NbPtS₃Se (Pm) / r2SCAN+D3(BJ) / unit-cell edge length a 5.693 Å / cell length b 3.475 Å / lattice parameter c 5.917 Å
La₂Cu₃PtGe₄ (P4̄m2), neutral Ge vacancy (site 1 of 3), 30 atoms per supercell, pure elements as reference / PET-MAD-S 1.6 (machine-learned potential) / formation energy E_f 1.03 eV
Sr₂Zn₄GeSi₃ (P4̄m2) / PBEsol / electronic DOS in a window of about ±0.4 eV centered on the Fermi energy 0.200 states/eV per atom
ordered Hf₀.₅Zr₁.₅Pd (P4mm), (110) slab, film 9.3 angstroms in thickness / HSE06 (remark: doubtful: it includes the strain energy of another functional's geometry) / E_surf 1.84 J/m^2
TiNbZn₄ (F4̄3m), neutral Nb vacancy, cell size N_atoms = 24 / optB88-vdW / electronic DOS in a window of about ±0.4 eV centered on the Fermi energy 0.812 states/eV per atom
InGa₃Al₂N₆ (Pmm2), C at the N position (site 2 of 4), 1 out of 12 / r²SCAN (remark: doubtful: the moment doesn't fit the electron count, so bands are partly filled on this k-mesh) / calculated widest gap in the density of states around E_F 1.524 eV / calculated energy gap between occupied and unoccupied states 0.000 eV
rhombohedral chromium(III) chloride, 2D sheet, 1 monolayer / HSE06 / calculated band gap E_g 4.04 eV; vs measured: CrCl3 (2D monolayer of edge-sharing CrCl6 octahedra, R-3): band gap 2.68 eV (monolayer, film, 4.3 K, scanning tunnelling spectroscopy)
InAlPAs (Cm), (010) surface, 10.2 Å film / TM / ionization energy 5.32 eV
ordered W₀.₅Mo₀.₅Pt (P4/mmm), Zn at the Pt position, 1 out of 16 / r²SCAN / unit-cell edge length a 3.830 Å / lattice parameter c 4.140 Å / ⟨d_NN⟩ (dopant site, 12-fold coordination) 2.774 Å / change in average atomic volume -0.232 %
Ba2Se3 (I41md), (110) surface, 6.4 Å film / HSE06 / calculated lowest direct bandgap 2.002 eV
calcium selenate (Cmce), F at the O position (site 1 of 3), 1 out of 16 / r²SCAN / substitution energy E_sub -0.58 eV
Na₂PbCdCl₆ (R3), neutral Na vacancy (site 1 of 2), cell size N_atoms = 30 / PBEsol (remark: doubtful) / net spin magnetization integrated over the cell 0.327 Bohr magnetons / maximum local spin moment 0.037 Bohr magnetons
LaPt₄Ag (F4̄3m), In at the Ag position, 1 out of 8 / r²SCAN / unit-cell edge length a 7.644 Å / ⟨d_NN⟩ (dopant site, 16-fold coordination) 3.216 Å / change in average atomic volume 0.288 %
MgLa₂Ge₂ (P4/mbm), neutral Ge vacancy, cell size N_atoms = 30 / r²SCAN / electronic DOS in a window of about ±0.4 eV centered on the Fermi energy 0.412 states/eV per atom
Sn2Si6C7Ge (R3m) / PBEsol / electronic DOS in a window of about ±0.4 eV centered on the Fermi energy 0.107 states/eV per atom
BaAgAuSnSe₄ (C2), neutral Sn vacancy, cell size N_atoms = 32 / HSE06 (remark: doubtful: the moment doesn't fit the electron count, so bands are partly filled on this k-mesh) / calculated widest gap in the density of states around E_F 0.439 eV / calculated energy gap between occupied and unoccupied states 0.000 eV / net spin magnetization integrated over the cell 3.75 Bohr magnetons / maximum local spin moment 0.450 Bohr magnetons